Simulation summary

Calculations on C₄H₁₂F₄O₂S₂Pb₂ [P1̄, #2] (at p = 4.5 GPa) with rVV10 yield a volume of 9.7 Å³ per atom.
Calculations on Al₃InP₂As₂ [R3m, #160] with MACE-MPA-0 (machine-learned potential) yield a volume of 23.3 Å³ per atom.
Calculations on Fe₃Cr [R3̄m, #166] with PET-OMat-S (machine-learned potential) yield a volume of 11.4 Å³ per atom.
Calculations on Al₂NiSc [Cmcm, #63] ([100] axis strained uniaxially by +3.6%) with PET-OMAD-S (machine-learned potential) yield a volume of 15.8 Å³ per atom.
With r2SCAN+D3(BJ), we obtain for tungsten disulfide [P6̄m2, #187] (at p = 0.5 GPa) a volume of 18.3 Å³ per atom. Experiment gives WS2 (R3m) at ambient pressure a volume of 17.74 Å³/atom (diffraction).
Calculations on divanadium carbide [P3̄m1, #164] with DFT (r2SCAN) yield a volume of 10.8 Å³ per atom. Experimentally, V2C (Pbcn) has a volume of 10.99 Å³/atom (diffraction).
Calculations on Cu₂SrO₂ [I4₁/amd, #141] (+2% (001) biaxial strain) with rigid-ion Morse (force field) (remark: doubtful: it relaxed to a cell whose proportions differ from the given one's by over 8%) yield a volume of 14.1 Å³ per atom.
With PET-OMAD-S (machine-learned potential), we obtain for Sr4Au6AlGa [Fmm2] a volume of 24.5 Å³ per atom.